When LaIr3Cu2 [P6/mmm, hexagonal] is calculated with SG4, the density of states within about 0.2 eV of the Fermi level is 0.807 states/eV per atom.

When NbTi2InB [P4/mmm, tetragonal] (in the unit cell of HfTi2InB) is calculated with r²SCAN+SOC, the density of states within about 0.2 eV of the Fermi level is 0.735 states/eV per atom.

When V7Ge [Pm-3, cubic] is calculated with HSE06, the density of states within about 0.2 eV of the Fermi level is 0.573 states/eV per atom.

We ran r²SCAN on In4NAs3 [P3m1] and found that its density of states within about 0.2 eV of the Fermi level is 0.074 states/eV per atom.

We ran HISS on δ-AuSn [P63/mmc] (+3% uniaxial strain along [1-100]) and found that its density of states within about 0.2 eV of the Fermi level is 0.302 states/eV per atom, its mean Fermi velocity is 11.89 10⁵ m/s, its energy relative to the unstrained cell is 1.304 meV/atom and its uniaxial stress, positive in tension is 1.146 GPa.

When CuSnPTe [R3m, rhombohedral] (in the unit cell of CuSnAsTe) is calculated with HSE12s, the density of states within about 0.2 eV of the Fermi level is 0.134 states/eV per atom.

When Sc4O2SbTe [P-6m2, hexagonal] is calculated with r²SCAN, the density of states within about 0.2 eV of the Fermi level is 0.390 states/eV per atom.

We ran r²SCAN on BaInSi2Ge [Imm2] and found that its density of states within about 0.2 eV of the Fermi level is 0.325 states/eV per atom, its Drude plasma energy (mean over directions) is 4.630 eV and its resistivity times mean free path, ρλ (mean over directions) is 18.38 10⁻¹⁶ Ω m².

When NbCo5 [Cmmm, orthorhombic] is calculated with r²SCAN+rVV10, the density of states within about 0.2 eV of the Fermi level is 0.645 states/eV per atom, the spin polarisation near the Fermi level is -60.56 % and the largest spin moment on one atom is 1.756 μB.

We ran LDA on Ba2ScRuO6 [Fm-3m, cubic] (remark: not the ground state) and found that its density of states within about 0.2 eV of the Fermi level is 0.503 states/eV per atom, its spin polarisation near the Fermi level is 25.37 % and its largest spin moment on one atom is 1.155 μB. As measured, it has an ordered moment of 2.04 μB (for Ru, 3 K, neutron powder diffraction).

We ran rMS-RPBEl on Si2GeGa [Cm] and found that its density of states within about 0.2 eV of the Fermi level is 0.223 states/eV per atom.

When Y2InO [R-3m, rhombohedral] is calculated with PBEsol, the density of states within about 0.2 eV of the Fermi level is 0.344 states/eV per atom, the mean Fermi velocity is 5.034 10⁵ m/s, the shear modulus (Hill average) is 55.63 GPa, the Young's modulus (Hill average) is 138.8 GPa, the elastic constant C11 is 169.7 GPa and the elastic constant C12 is 43.95 GPa.

When Mg2Pd3As [R-3m, rhombohedral] is calculated with rev-vdW-DF2, the density of states within about 0.2 eV of the Fermi level is 0.524 states/eV per atom.

When TiPt2Se6 [P-3m1, trigonal] is calculated with rev-vdW-DF2, the density of states within about 0.2 eV of the Fermi level is 0.260 states/eV per atom.

When B11 TiAu is calculated with PBEsol, the density of states within about 0.2 eV of the Fermi level is 0.512 states/eV per atom, the mean Fermi velocity is 4.015 10⁵ m/s, the Drude plasma energy (mean over directions) is 4.010 eV, the Drude plasma energy (in the basal plane) is 4.417 eV, the Drude plasma energy (along c) is 3.036 eV and the resistivity times mean free path, ρλ (mean over directions) is 13.82 10⁻¹⁶ Ω m².

We ran LDA on TaNb6Au [Pm-3, cubic] (remark: doubtful: the average over energy may be far from the value at the Fermi level itself, and can even change the other way) and found that its density of states within about 0.2 eV of the Fermi level is 1.352 states/eV per atom.

We ran SOGGA on La2PtCuGe2 [P-6m2, hexagonal] and found that its density of states within about 0.2 eV of the Fermi level is 0.689 states/eV per atom.

We ran r²SCAN on Ti7Ge [Pm-3, cubic] (in the unit cell of V7Ge) and found that its density of states within about 0.2 eV of the Fermi level is 1.314 states/eV per atom.

When BaPd2Si [R-3m, rhombohedral] (in the unit cell of BaPd2Ga) is calculated with BEEF-vdW, the density of states within about 0.2 eV of the Fermi level is 0.637 states/eV per atom and the mean Fermi velocity is 5.295 10⁵ m/s.

When gamma-CuTi-type TiAg is calculated with optB88-vdW (remark: doubtful), the density of states within about 0.2 eV of the Fermi level is 0.576 states/eV per atom and the mean Fermi velocity is 2.521 10⁵ m/s.

When YGaH6 [R-3m] is calculated with PBEsol, the density of states within about 0.2 eV of the Fermi level is 0.118 states/eV per atom.

We ran HSE06 on Ag5In [P4/mmm] and found that its density of states within about 0.2 eV of the Fermi level is 0.257 states/eV per atom.

We ran LDA (VWN)+SOC on MgLa2Zn [Fm-3m] and found that its density of states within about 0.2 eV of the Fermi level is 0.959 states/eV per atom and its mean Fermi velocity is 3.718 10⁵ m/s.

We ran MS-B86bl on MoAl [P6_3/mmc, hexagonal] and found that its density of states within about 0.2 eV of the Fermi level is 0.632 states/eV per atom and its mean Fermi velocity is 6.023 10⁵ m/s.